{"formula": "Al₂N₄NbO₂Ta", "sg": "P1, no. 1", "case": "-1.6% [100] uniaxial strain", "xc": "DFT-PBE", "V/N [Å³ per atom]": 16.4}
{"formula": "half-Heusler HfNiSi", "xc": "DFT-PBEsol", "V/N [Å³ per atom]": 15.6}
{"formula": "S₂W", "sg": "P6₃/mmc, no. 194", "xc": "DFT (LDA)", "V/N [Å³ per atom]": 17.2, "lab value": "volume = 17.68 Å³/atom (diffraction)"}
{"formula": "LaSn₂", "sg": "Cmce, no. 64", "xc": "DFT-PBEsol", "V/N [Å³ per atom]": 28.4}
{"formula": "Co₂Fe₄Mn", "sg": "Fmm2, no. 42", "case": "+1.6% equibiaxial strain in (001)", "xc": "MACE-MPA-0 (machine-learned potential)", "V/N [Å³ per atom]": 11.8}
{"formula": "La₂O₆SnSr", "sg": "R32, no. 155", "xc": "DFT-PBE", "V/N [Å³ per atom]": 18.2}
{"formula": "bcc Nb", "xc": "DFT-r2SCAN", "V/N [Å³ per atom]": 18.0, "lab value": "volume = 18.07 Å³/atom (diffraction)"}
{"formula": "WC-type NV", "case": "+2% [11̄00] uniaxial strain", "xc": "DFT (LDA)", "V/N [Å³ per atom]": 8.3, "lab value": "unstrained NV (Fm-3m): volume = 8.79 Å³/atom (diffraction)"}
{"formula": "A15 IrV₃", "xc": "DFT (LDA)", "V/N [Å³ per atom]": 12.9, "lab value": "volume = 13.70 Å³/atom (diffraction)"}
{"formula": "HfTaCN", "sg": "Pmn21", "xc": "PET-OMAD-S (machine-learned potential)", "V/N [Å³ per atom]": 11.5}
{"formula": "V2O5", "sg": "I4/mmm", "case": "at 5 GPa", "xc": "DFT-r2SCAN", "V/N [Å³ per atom]": 14.7, "lab value": "V2O5 (Pmmn) at ambient pressure: volume = 12.80 Å³/atom (292 K, diffraction)"}
{"formula": "Zn3InAlO6", "sg": "R3m", "xc": "DFT-r2SCAN", "V/N [Å³ per atom]": 11.5}
{"formula": "CdLiPtSn", "sg": "F4̄3m, no. 216", "xc": "PET-MAD-S 1.6 (machine-learned potential)", "V/N [Å³ per atom]": 17.3}
{"formula": "Na3BiO4", "sg": "Cmmm", "case": "-0.8% biaxial strain in the (001) plane", "xc": "DFT-PBEsol", "V/N [Å³ per atom]": 12.9, "lab value": "unstrained Na3BiO4 (P2/c): volume = 13.08 Å³/atom (diffraction)"}
{"formula": "C₅HfTa₂W₂", "sg": "Imm2, no. 44", "xc": "DFT-r2SCAN", "V/N [Å³ per atom]": 11.0}
{"formula": "RuCo", "sg": "Cmmm", "xc": "SevenNet-l3i5 (machine-learned potential)", "remark": "doubtful: it relaxed to a cell whose proportions differ from the given one's by over 8%", "V/N [Å³ per atom]": 12.5}
{"formula": "Al₃CoCu₂", "sg": "P4mm, no. 99", "case": "under 1.5 GPa pressure", "xc": "EAM (force field)", "V/N [Å³ per atom]": 14.0}
{"formula": "Ge₃N₈Si₃", "sg": "C2, no. 5", "case": "-1.5% [001] uniaxial strain", "xc": "PET-OMat-S (machine-learned potential)", "V/N [Å³ per atom]": 10.6}
{"formula": "Ru3Ni3P4", "sg": "Pmm2", "xc": "MACE-MPA-0 (machine-learned potential)", "V/N [Å³ per atom]": 12.8}
{"formula": "LaN₅Y₄", "sg": "R3̄m, no. 166", "case": "+1% equibiaxial strain in (0001)", "xc": "DFT-PBE", "V/N [Å³ per atom]": 15.7}
{"formula": "AlB₂N₃", "sg": "P6₃/mmc, no. 194", "case": "under 3 GPa pressure", "xc": "PBE+D3(BJ)", "V/N [Å³ per atom]": 10.3}
{"formula": "ZnZr₂", "sg": "I4/mmm, no. 139", "xc": "DFT-r2SCAN", "V/N [Å³ per atom]": 20.4}
{"formula": "ReNiSb", "sg": "F-43m", "xc": "rSCAN", "V/N [Å³ per atom]": 16.6}
{"formula": "PtS₂Se₂V", "sg": "P3̄m1, no. 164", "xc": "r2SCAN+rVV10", "V/N [Å³ per atom]": 19.5}
{"formula": "Ba2ZrTiO6", "sg": "P4/mmm", "case": "-1.5% biaxial strain in the (001) plane", "xc": "DFT-PBE", "V/N [Å³ per atom]": 13.8}
{"formula": "Fe₂Ni₃Pt₃", "sg": "P4mm, no. 99", "xc": "DFT-PBEsol", "V/N [Å³ per atom]": 12.6}
{"formula": "FLi₂MnO₂", "sg": "Cc, no. 9", "case": "+1% equibiaxial strain in (001)", "xc": "DFT-PBEsol", "V/N [Å³ per atom]": 8.9}
{"formula": "CoNiSi₄", "sg": "C2/m, no. 12", "case": "-1.5% equibiaxial strain in (010)", "xc": "DFT-PBE", "V/N [Å³ per atom]": 12.7}
{"formula": "F₆GeNaTl", "sg": "F4̄3m, no. 216", "xc": "DFT-PBEsol", "V/N [Å³ per atom]": 15.8}
{"formula": "Al3PAs2", "sg": "P3m1", "xc": "DFT-PBEsol", "V/N [Å³ per atom]": 22.0}
{"formula": "CaSb₂", "sg": "P2₁/m, no. 11", "xc": "DFT-PBEsol", "V/N [Å³ per atom]": 27.1}
{"formula": "Ge₃Sn", "sg": "P2₁/m, no. 11", "xc": "DFT-PBEsol", "V/N [Å³ per atom]": 25.7}